Simulation summary

crystal, symmetry, case, method, remark, result, experiment
cadmium zinc telluride (Cd2ZnTe3), No. 156, -, rMGGAC, -, calculated band gap Eg 2.0 eV, -
intermetallic ZrAl2, No. 191, -1.5% uniaxial strain parallel to [1-100], vdW-DF3-opt2, without LO-TO splitting, ω_max(Γ) 420 1/cm, -
O2SSc2, No. 164, -, r²SCAN, -, cell volume per atom 14 A^3/atom, O2SSc2 (P63/mmc): volume 13.43 Å³/atom (diffraction)
MgO4Se, No. 82, -, r²SCAN, -, static k value 4, -
As2GaInO8, No. 5, -, r²SCAN, -, me* 0.45 m₀, -
Zr2Si, I4/mcm, -, PET-MAD-S 1.6 (machine-learned potential), -, highest Γ-point phonon frequency of the simulation cell 316.8 1/cm, -
B2 CuPd, No. 221, -, HISS, -, cell volume per atom 14 A^3/atom, volume 13.34 Å³/atom (diffraction)
indium aluminum nitride (In4AlN5), No. 160, -, r²SCAN, -, cell volume per atom 15 A^3/atom, -
Au2SeSnTe3Zn, No. 8, -, GGA-PBEsol, -, density of electronic states g(E) within roughly 0.2 eV on either side of the Fermi level 0.208 states/eV per atom; G_VRH 14.57 GPa; aggregate Young's modulus Y (VRH) 40.12 GPa; VRH Poisson's ratio 0.376; longitudinal sound speed in the polycrystalline material 3.170 km/s; transverse sound velocity vt of the polycrystalline aggregate 1.411 km/s, -
vacancy-ordered double perovskite Rb2SnCl6, Fm-3m, -2% uniaxial strain along [001], r²SCAN, without LO-TO splitting, ω_max(Γ) 311 1/cm, "Rb2SnCl6 (Fm-3m): highest zone-centre phonon 318 cm⁻¹ (at room temperature, by Raman spectroscopy, on small crystals)"
scandium indium aluminum nitride (Sc2InAl2N5), No. 166, -, GGA-PBEsol, -, hole eff. mass (directional harmonic avg.) 0.614 m₀; G_VRH 148.7 GPa; aggregate Young's modulus Y (VRH) 364.3 GPa; single-crystal elastic constant C11 434.4 GPa; single-crystal elastic constant C12 127.7 GPa, -
AcClS, No. 216, +1% (111) biaxial strain, PET-OMat-S (machine-learned potential), -, E_strain 1.185 meV atom⁻¹; mean in-plane normal stress in the tension-positive convention 0.637 GPa, -